We ran PBE+D3(BJ) on tetragonal PbSnO2 in P4mm, #99 (uniaxial [001] strain of +2%) and found that its electron effective mass is 0.28 electron masses.
Experimentally, SrS (Fm-3m) has a volume of 27.27 Å³/atom (diffraction). We ran DFT (LDA) on rock-salt SrS and found that its volume is 25.9 Å³ per atom.
We ran DFT-HSE06 on hexagonal Zn2SSe in P63mc, #186 and found that its computed band gap is 2.73 eV.
When tetragonal LiAgClBr in P4/mmm, #123 is calculated with revTPSS, the hole mass (harmonic mean over directions) is 0.576 m_e.
When orthorhombic Ba2GeO4 in Pnma, #62 (using the Ba2SiO4 cell parameters) is calculated with DFT-PBEsol, the computed smallest direct gap is 4.497 eV.
As measured, TlAlF4 (I4/mcm) has a volume of 14.11 Å³/atom (diffraction). We ran DFT-r2SCAN on tetragonal TlAlF4 in I4/mcm, #140 and found that its volume is 13.7 Å³ per atom.
Experimentally, unstrained Tl2Cu2SnS4 (Ibam) has a volume of 22.58 Å³/atom (175 K, diffraction). When orthorhombic Tl2Cu2SnS4 in Ibam, #72 ((100)-plane biaxial strain: -1.2%) is calculated with DFT-PBEsol, the volume is 21.7 Å³ per atom.
We ran vdW-DF on tetragonal Nb2CN in P4/mmm, #123 and found that its density of states within about 0.4 eV of the Fermi level is 0.438 states/eV per atom.
We ran DFT-r2SCAN on tetragonal Nb4CN2 in I4/mmm, #139 ((001)-plane biaxial strain: +1.5%) and found that its lattice constant a is 4.488 Å, its lattice constant c is 8.639 Å, its density is 7.858 g/cm³, its mean distance to the nearest neighbour is 2.137 Å, its shortest distance from N to its first shell of neighbours is 2.160 Å and its longest distance from N to its first shell of neighbours is 2.244 Å.
We ran LAK on tetragonal InScPI in P4mm, #99 and found that its computed band gap is 0.18 eV.
When orthorhombic TiWSi4 in F222, #22 is calculated with MACE-MPA-0 (machine-learned potential), the volume is 13.7 Å³ per atom.
In the lab, AgCl (Fm-3m) shows a volume of 21.33 Å³/atom (diffraction). When TlI-type AgCl in Cmcm, #63 is calculated with DFT-PBE, the volume is 21.4 Å³ per atom.